DFT results

| formula | space group | case | theory | remark | result | measured |
|---|---|---|---|---|---|---|
| MnPtPd2 | P4/mmm | - | SevenNet-l3i5 (machine-learned potential) | without LO-TO splitting | ω$_{max}$(Γ) 223 1/cm | - |
| InAl$_{4}$N$_{2}$P$_{3}$ | I-4m2 | - | HSE06 | doubtful | calculated minimum direct band gap 0.437 eV | - |
| Fe$_{2}$Co$_{2}$Ga | R-3m | - | HSE06 | doubtful: it includes the strain energy of another functional's geometry | ΔE$_{f}$ -0.23 eV/atom | - |
| V5Cu | P4/mmm | on the lattice of Nb5Cu | r²SCAN | - | density of states N(E) averaged over approximately E$_{F}$ ± 0.2 eV 1.579 states/eV per atom | - |
| Zr$_{4}$Ir$_{7}$Ge$_{6}$ | Im-3m | - | PET-OMat-S (machine-learned potential) | without LO-TO splitting | ω$_{max}$(Γ) 257 1/cm | - |
| Sn$_{3}$S$_{2}$SeTe$_{3}$ | R3 | - | r²SCAN | doubtful: it includes the strain energy of another functional's geometry | ΔE$_{f}$ -0.24 eV/atom | - |
| Sc$_{4}$AuHgC$_{2}$ | P-6m2 | - | r²SCAN | - | ΔE$_{f}$ -0.69 eV/atom | - |
| TaWS$_{2}$Se$_{2}$ | P-3m1 | - | r2SCAN+D3(BJ) | - | ΔE$_{f}$ -0.94 eV/atom | - |
| Hg$_{2}$TlAlCl$_{4}$ | Cm | - | PET-OMat-S (machine-learned potential) | doubtful: it relaxed to a cell whose proportions differ from the given one's by over 8% | atomic volume 38.1 Å3/atom | - |
| PS | C2/m | - | rVV10 | - | atomic volume 22.8 Å3/atom | PS (C2/c): volume 23.57 Å³/atom (diffraction) |
| Pt$_{3}$Ni$_{4}$Cu | I4/mmm | - | r²SCAN | doubtful | atomic volume 12.6 Å3/atom | - |
| VZrCN | P4mm | on the lattice of TiZrCN | LDA | - | density of states N(E) averaged over approximately E$_{F}$ ± 0.2 eV 0.566 states/eV per atom | - |
| SnPbMg$_{2}$Se$_{2}$Te$_{2}$ | P3m1 | -3% biaxial strain in the (0001) plane | SCAN | - | hole effective mass (harmonic mean over directions) 0.476 m_0; median optical transition energy E$_{med}$ 3.981 eV; total energy per atom referenced to zero strain 13.76 meV/atom; average in-plane normal stress (+ tensile, − compressive) -2.372 GPa | - |
| Pd$_{4}$Ag$_{2}$Au | Immm | - | HSE06 | - | calculated energy gap 0.00 eV | - |
| SiSn | I-4 | - | r²SCAN | - | shear sound speed (polycrystalline) 3.059 km/s; θ$_{D}$ from elastic constants 336.9 K | - |
| TiMoCo$_{8}$Al$_{2}$ | P3m1 | - | SevenNet-l3i5 (machine-learned potential) | - | atomic volume 12.1 Å3/atom | - |
| MoCo$_{7}$ | P-6m2 | - | PBEsol | - | atomic volume 10.7 Å3/atom | - |
| Ge$_{3}$Si$_{2}$C | Cm | - | r²SCAN | - | cell parameter a 12.28 angstrom; b lattice parameter 3.628 angstrom; c lattice constant 5.227 angstrom; D$_{calc}$ 4.507 g/cc; mean nearest-neighbour (NN) spacing 2.139 angstrom; interaxial angle β in the conventional cell 115.1 degrees | - |
| 1T-SnSe$_{2}$ | P-3m1 | +1.5% biaxial strain in the (10-10) plane | r2SCAN+rVV10 | - | electron band mass 0.35 m_0 | unstrained SnSe2 (trigonal, P-3m1): electron mass 2.9 m_e (density-of-states) |
| LiBiS | P2$_{1}$/m | - | r2SCAN+rVV10 | - | ΔE$_{f}$ -0.84 eV/atom | - |
| SnReSe$_{4}$ | C2/m | - | HSE06 | doubtful: it includes the strain energy of another functional's geometry | ΔE$_{f}$ -0.24 eV/atom | - |
| Hf$_{6}$N$_{6}$TeS$_{2}$ | P-31m | - | PBEsol | - | c$_{33}$ 269.1 GPa; c$_{44}$ 95.04 GPa; ν (Hill average) 0.287; polycrystalline longitudinal sound velocity 5.239 km/s; shear sound speed (polycrystalline) 2.864 km/s; θ$_{D}$ from elastic constants 388.0 K | - |
| BiAlRu3Y | P-6m2, No. 187 | - | HSEsol | - | density of states N(E) averaged over approximately E$_{F}$ ± 0.2 eV 0.549 states/eV per atom; spin polarisation in the vicinity of the Fermi level -33.51 %; largest on-site spin moment 0.552 μB | - |
| AgCu$_{4}$CoSn$_{2}$ | Pmm2 | -1% biaxial strain in the (010) plane | r²SCAN | - | distance from tin to the furthest atom in its first coordination sphere 3.077 angstrom; ε$_{zz}$ (z normal to the (010) plane) 2.139 % | - |